Computed values

[r2SCAN] orthorhombic MgIn2Al6As8Te (Cmc21, #36): E_form = -0.6 eV/atom
[PBEsol] FeB-type YPt (Pnma): modulus of elasticity in shear = 38 GPa, Young's modulus of elasticity = 102 GPa
[r2SCAN] triclinic Sc6V24C25 (P1, #1): net spin moment = 0.0 μB/atom
[r2SCAN] Sr2HfTiO6 (Pc), (001) surface: surface energy = 1.4 J m-2
[r2SCAN] orthorhombic GeVO4 (110) surface (Cmcm, #63): E_vac − E_F = 6.5 eV
[r2SCAN] monoclinic Ti5O (310) surface (C2/c, #15): surface energy = 2.3 J m-2
[r2SCAN+rVV10] tetragonal K2Ba5Mg4Mn8As12 (I4/mmm, #139): modulus of elasticity in shear = 27 GPa, Young's modulus of elasticity = 68 GPa
[r2SCAN] monoclinic Mg2Ti3Pd19Au4 (001) surface (C2/m, #12), slab: large: H adsorption energy (r2SCAN) = -0.37 eV, OH adsorption energy (r2SCAN) = 0.87 eV, r²SCAN adsorption energy difference ΔE_H − ΔE_OH = -1.24 eV
[r2SCAN] Ca2LaYGa2O8 (Pmc21), (211) surface (remark: may be polar): surface energy = 1.4 J m-2
[r2SCAN+U] Cu3MgO4 (P42/m): net spin moment = 0.0 μB/atom
[HSE06] Rb2InI3F2 (P4/mmm): calculated energy gap = 2.8 eV
[HSEsol] monoclinic Na3Mo3Sb2As (P21/m, #11): average volume per atom = 22 Å3/atom
[GW (G0W0@r2SCAN)] orthorhombic HfAs2O5 (Pbcn, #60), start: r²SCAN: calculated energy gap = 4.9 eV
[r2SCAN] cubic TaSi4N7 (F-43m, #216): E_form = -1.1 eV/atom
[r2SCAN] orthorhombic AgSe (132) surface (Cmcm, #63) (remark: perhaps lowered by a distortion): surface energy = 0.3 J m-2
[r2SCAN0] SrSc7In7HfF48 (P1): average volume per atom = 16 Å3/atom
[HSE06] monoclinic Mg3Zn5Mo8O31(O2) (Pm, #6): calculated band gap in the presence of spin-orbit coupling = 4.58 eV
[r2SCAN] rhombohedral GdGe26Si26Sb (R3m, #160): net spin moment = 0.0 μB/atom
[r2SCAN] tetragonal Ti2RuAu2 (110) surface (I4/mmm, #139): E_vac − E_F = 4.6 eV
[r2SCAN+rVV10] rhombohedral Zn3BeTe4 (R3m, #160): E_form = -0.5 eV/atom
[r2SCAN+rVV10] tetragonal KLi2VTe4 (310) surface (I-42m, #121) (remark: perhaps lowered by a distortion): surface energy = 0.3 J m-2
[r2SCAN] orthorhombic La2BiO2 (Cmce, #64), elements: metals: ΔE for the lowest-energy site swap of two unlike atoms = 7.67 eV
[an optimally tuned hybrid (PBE-based)] monoclinic Th3SbN3 (C2/m, #12): tuned fraction of short-range exact exchange = 23.9 %, Wannier function spread (tuning orbital) = 4.33 Å²
[r2SCAN+rVV10] CsAcO2 (P4/nmm), (100) surface: surface energy = 0.5 J m-2
[HSE06] orthorhombic BiCdO2I (Cmcm, #63): calculated energy gap = 2.4 eV; vs lab value: BiCdO2I (alloy, I4/mmm): band gap 2.52 eV (nanostructure, optical absorption edge)
[r2SCAN] tetragonal MgZr2TiN4 (P42/mmc, #131): net spin moment = 0.0 μB/atom
[r2SCAN, initial state alone] monoclinic RbSc3Ta2Te2O16 (P2/c, #13), element: O: average oxygen 1s XPS binding energy (initial-state estimate) = 527.34 eV, site-to-site spread (max − min) of O 1s binding energies in the initial-state approximation = 1.92 eV
[r2SCAN] trigonal Pt12CuAu5 (P31m, #157): incompressibility = 226 GPa
[HSEsol] triclinic Pb2Lu17Ta5O42 (P1, #1): average volume per atom = 13 Å3/atom
[r2SCAN] rhombohedral CsNi4As2 (R-3m, #166): average volume per atom = 18 Å3/atom
[r2SCAN] triclinic Ca2Ge4O9 (P-1, #2): E_form = -2.2 eV/atom
[r2SCAN+rVV10] tetragonal Sr2BeSb2 (I-42d, #122): net spin moment = 0.0 μB/atom